Computed values

Bi2Sb4Te5Se4, sheet by PBEsol → calculated VBM–CBM gap 0.5 eV
orthorhombic hafnium zirconate(100) surface [Cmmm], film thickness 6.9 Å by rev-vdW-DF2 (remark: doubtful: the cell isn't fully relaxed) → calculated VBM–CBM gap 4.0 eV
rhombohedral HfZrC2 [R-3m], neutral vacant Hf site (Va_Hf), 28-site supercell, all Δμ = 0 relative to the elemental phases by PBE → formation energy E_f 9.2 eV
trigonal GaAl2Sb3 [P3m1], Hg-on-Ga substitution (Hg_Ga) (site 1 of 2), substitution level 1/6 by revTPSS → calculated largest eigenvalue gap in the neighborhood of the Fermi level 0.316 eV, calculated occupied-unoccupied gap 0.000 eV
L11 NiCu [R-3m], neutral vacant Ni site (Va_Ni), 32-atom simulation cell, Cu-rich chemical potentials by LDA (remark: doubtful: it includes the strain energy of another functional's geometry) → formation energy E_f 2.1 eV
rhombohedral ZrTiN2 [R-3m] by PW91 → near-Fermi-level density of states (DOS, window half-width ≈ 0.4 eV) 0.376 states/eV per atom
trigonal Ta3Nb2VN6 [P3] by RPBE → near-Fermi-level density of states (DOS, window half-width ≈ 0.4 eV) 0.182 states/eV per atom, mixing energy relative to TaVN2 and TaNbN2 in the P-6 structure 6.205 meV/atom
Ag3Sb [Pmm2], neutral Sb vacancy, 32-atom cell by PBE → near-Fermi-level density of states (DOS, window half-width ≈ 0.4 eV) 0.328 states/eV per atom
Al5P2As2Sb [Imm2], neutral Sb interstitial, 30-atom cell, from the pure elements by PBEsol → formation energy E_f 3.4 eV
bcc elemental barium by LDA → near-Fermi-level density of states (DOS, window half-width ≈ 0.4 eV) 1.339 states/eV per atom, VRH shear modulus G 6.73 GPa, Young's modulus (Voigt–Reuss–Hill average) 16.61 GPa, elastic stiffness constant C11 14.09 GPa, elastic stiffness constant C12 8.61 GPa, elastic stiffness constant C44 12.07 GPa; vs measured: shear modulus = 4.9 GPa (bcc), Young's modulus = 12.8 GPa (bcc, 300 K, annealed), C11 = 12.6 GPa (single crystal), C12 = 8 GPa (single crystal), C44 = 9.5 GPa (300 K, inelastic neutron scattering)
orthorhombic InGaAs2(100) surface [Pmn21], film thickness 16.5 Å by r2SCAN → ionization energy 5.1 eV
hexagonal AuAg3(0001) surface [P63/mmc], film thickness 7.2 Å by WC → vacuum work function 4.7 eV